Simulation summary

When unstrained InSe (rhombohedral, R3m) is measured, the smallest direct gap is 1.35 eV. r2SCANh gives rhombohedral InSe (+2.4% biaxial strain in the (0001) plane, other dimensions held) a computed direct band gap of 0.861 eV.
RS-DDH predicts that BiGaO6Se (P312) has a computed direct band gap of 3.381 eV.
As measured, unstrained BeGeN2 (Pmc21) has a band gap of 4.9 eV (powder, diffuse reflectance). GLLB-SC predicts that chalcopyrite BeGeN2 (+2.4% biaxial strain in the (001) plane) has a computed direct band gap of 4.912 eV.
Measurements on unstrained LaSeF (P4/nmm) find a band gap of 2.3 eV (powder, diffuse reflectance). HSE06 gives LaSeF (R-3m) (on the lattice of LaSF) a computed direct band gap of 3.598 eV.
HISS predicts that In4Al2AsSb5 (P3m1) (-2% biaxial strain in the (0001) plane) has a computed direct band gap of 0.620 eV, an energy difference ΔE with respect to the unstrained lattice of 9.621 meV atom⁻¹ and a mean in-plane stress σ∥ (positive = tensile) of -2.513 GPa.
evGW@r2SCAN predicts that BLiMgN2 (I-4m2) has a computed direct band gap of 6.037 eV.
In experiments on N4Zr3 (cubic Th3P4 type, I-43d), the band gap is 1.6 eV (direct; spectroscopy combined with theory, soft X-ray spectroscopy). PBEsol gives N4Zr3 (C2/m) a computed direct band gap of 0.778 eV.
HSE06 predicts that β-AsBiO4 (-1.5% biaxial strain in the (110) plane) has a computed direct band gap of 4.482 eV.
HSE06 gives Ga2Mg2O5 (R3m) a computed direct band gap of 4.242 eV.
ωB97X predicts that ORb2 (P4_2/mnm) has a computed direct band gap of 5.703 eV.
rSCAN predicts that BiNaSe2 (R3m) has a computed direct band gap of 1.585 eV.
mTASK predicts that ordered AlSCl0.5Br0.5 (Cm) (+2.4% biaxial strain in the (010) plane) has a computed direct band gap of 5.337 eV.
r²SCAN gives AuBa4C2NaO10 (I-42m) (at 12 GPa) a computed direct band gap of 3.139 eV.
HSE06 predicts that As3GaIn5PSb2 (P1) (-1.2% biaxial strain in the (010) plane) has a computed direct band gap of 0.358 eV.
AM05 predicts that ordered Cs0.5Na0.5LiTe (P4mm) has a computed direct band gap of 1.984 eV.
In the lab, InP0.6As0.4 (alloy, F-43m) shows a band gap of 0.93 eV (film, 4 K, photoluminescence). HISS gives ordered InP0.6As0.4 (Imm2) a computed direct band gap of 1.250 eV.